Simulation summary

half-Heusler FeSbTa, (110) facet, 14.7 Å slab by SCAN (remark: doubtful) → work function 4.26 eV
Ge$_{2}$PbSi [P3m1, no. 156], (11$\bar{2}$0) facet, 6.3 Å slab by DFT-PBEsol → work function 4.89 eV
full-Heusler Fe$_{2}$MnSi, (110) facet, 7.7 Å slab by DFT-PBEsol (remark: doubtful) → work function 4.93 eV
ordered Ta$_{0.5}$Nb$_{0.5}$Se$_{4}$ [P422, no. 89], (100) facet, 11.8 Å slab by DFT-PBE → work function 5.27 eV
CuLaOSb [P4/nmm, no. 129], (100) facet, 6.1 Å slab by DFT (r2SCAN) → work function 2.36 eV
Al$_{3}$Pt$_{2}$ [P$\bar{3}$m1, no. 164], (10$\bar{1}$0) facet, 14.6 Å slab by rSCAN → work function 4.72 eV
ordered In$_{0.5}$Al$_{0.5}$N [Pmn2$_{1}$, no. 31], (010) facet, 17.7 Å slab by DFT (LDA) → work function 5.19 eV
Zr2Fe [I4/mcm], (101) surface, 10.4 Å film by DFT (r2SCAN) → work function 3.79 eV
MoN$_{2}$Zr [P$\bar{6}$m2, no. 187], (11$\bar{2}$0) facet, 6.0 Å slab by DFT-PBE → work function 3.57 eV
C40 Si$_{2}$Ta, (0001) facet, 4.4 Å slab by DFT-PBE → work function 4.34 eV [measured: Si2Ta (P6222): work function = 4.71 eV (298 K)]
CrPtSb$_{2}$ [P$\bar{3}$m1, no. 164], (10$\bar{1}$0) facet, 10.7 Å slab by DFT-PBE → work function 4.61 eV
bcc Nb, (110) facet, 9.2 Å slab by DFT-PBEsol → work function 4.62 eV [measured: work function = 4.63 eV ((110) face)]
B1 LaS, (001) facet, 11.6 Å slab by DFT-PBEsol → work function 2.21 eV [measured: LaS (phase not stated): work function = 4.15 eV (1700 K, thermionic emission)]
Ge$_{2}$Si$_{4}$W$_{3}$ [C2/m, no. 12], (001) facet, 13.7 Å slab by DFT (r2SCAN) → work function 4.27 eV
CSi [P6$_{3}$/mmc, no. 194], (11$\bar{2}$0) facet, 5.7 Å slab by DFT-PBE → work function 6.16 eV [measured: CSi (hexagonal (listed as wurtzite), P63mc): work function = 4.4 eV]
LaSb$_{2}$Y [R$\bar{3}$m, no. 166], (11$\bar{2}$0) facet, 6.8 Å slab by DFT-PBE → work function 3.68 eV
B1 NZr, (001) facet, 11.4 Å slab by DFT (r2SCAN) (remark: doubtful: the k-mesh, or the interpolation on it, may be too coarse) → work function 2.16 eV [measured: NZr (Fm-3m): work function = 3.9 eV]
MoN$_{2}$Ti [P$\bar{3}$m1, no. 164], (10$\bar{1}$0) facet, 9.8 Å slab by AM05 → work function 4.20 eV
GeSiW [P3$_{2}$12, no. 153], (0001) facet, 11.1 Å slab by DFT-PBEsol → work function 4.45 eV
BaPb [Cmcm, no. 63], (010) facet, 6.5 Å slab by DFT-PBE → work function 2.05 eV
Ge$_{2}$Zr [Cmcm, no. 63], (010) facet, 7.4 Å slab by DFT-PBEsol → work function 4.12 eV
B$_{2}$NbW [Amm2, no. 38], (010) facet, 6.4 Å slab by DFT (LDA) → work function 4.71 eV
CsCl-type RhSc, (110) facet, 6.8 Å slab by rVV10 (remark: doubtful) → work function 4.27 eV
ordered PdGe$_{0.5}$Si$_{0.5}$ [P2$_{1}$, no. 4], (100) facet, 9.8 Å slab by DFT (r2SCAN) → work function 4.60 eV
SiTi, (100)-oriented slab, ≈10 Å thick, Si → Al substitution at the outermost Si sites by DFT-PBE → work function 3.10 eV
MnP-type GeRh, (100) facet, 11.3 Å slab by DFT-PBEsol → work function 4.65 eV
PdPtSi$_{2}$ [Pmc2$_{1}$, no. 26], (010) facet, 12.2 Å slab by revPBE → work function 4.70 eV
Cu$_{3}$Ni$_{2}$, (001)-oriented slab, thickness ≈ 12 Å, indexed as {110} in the underlying cubic cell by DFT (LDA) → work function 5.07 eV
IOY, N$_{O}$ defect in a sheet, 1 in every 8 substituted by DFT-PBEsol → work function 6.19 eV
alpha-Si$_{2}$Th, (110) facet, 7.2 Å slab by DFT (LDA) → work function 3.97 eV
Al$_{6}$LuTh [P$\bar{6}$m2, no. 187], (11$\bar{2}$0) facet, 12.6 Å slab by DFT-PBEsol → work function 3.87 eV
S$_{6}$Ta$_{2}$W [Cm, no. 8], two-dimensional crystal, 1 monolayer by PBE+D3(BJ) → work function 5.90 eV